DFT results

At the r2SCAN+rVV10 level, the SiCO$_{4}$(001) surface (I-4) (remark: may be polar) shows a surface energy of 1.1 J/m².

According to r²SCAN, CaAl$_{2}$C$_{2}$ (I4/mmm) has a volume of 14 Å³ per atom.

According to r²SCAN, PbPd$_{3}$O$_{8}$ (Pm) has a shear modulus of 36 GPa and a Young's modulus of 92 GPa.

According to r²SCAN, LiGaO$_{2}$ (I-42d) (temperature: 300) has a lattice thermal conductivity in its best direction at 300 K by the Boltzmann equation in r2SCAN of 32.35 W/(m K), a mean lattice thermal conductivity with one isotope of each element at 300 K by the Boltzmann equation in r2SCAN of 25.46 W/(m K), a share of the heat-carrying phonons' scattering that is by four-phonon collisions at 300 K by the Boltzmann equation in r2SCAN of 4.0 %, a free path beyond which half of the heat is carried at 300 K by the Boltzmann equation in r2SCAN of 78.1 nm, a lattice thermal conductivity along a at 300 K by the Boltzmann equation in r2SCAN of 21.09 W/(m K) and a lattice thermal conductivity along b at 300 K by the Boltzmann equation in r2SCAN of 21.09 W/(m K). When LiGaO2 (Pna21) is measured, the thermal conductivity is 17 W/(m K) (single crystal, 295 K, 3-omega).

According to GW (G0W0 from r2SCAN), V$_{2}$O$_{5}$ (P4/n) has a computed band gap of 2.6 eV. In experiments on V2O5 (layered bulk V2O5, Pmmn), the optical gap is 2.35 eV (optical measurement from earlier literature).

At the r²SCAN level, the (10-14) surface of ScInTeSe (R3m) shows a surface energy of 0.3 J/m².

At the r2SCAN+rVV10 level, Be$_{5}$SiAs$_{2}$Se$_{4}$ (P-4m2) shows a computed least direct gap of 1.81 eV.

According to r2SCAN, with independent particles, NbGeAs (P4/nmm) has a film's extinction coefficient k at 365 nm of 2.86 and a film's refractive index n at 365 nm of 4.23.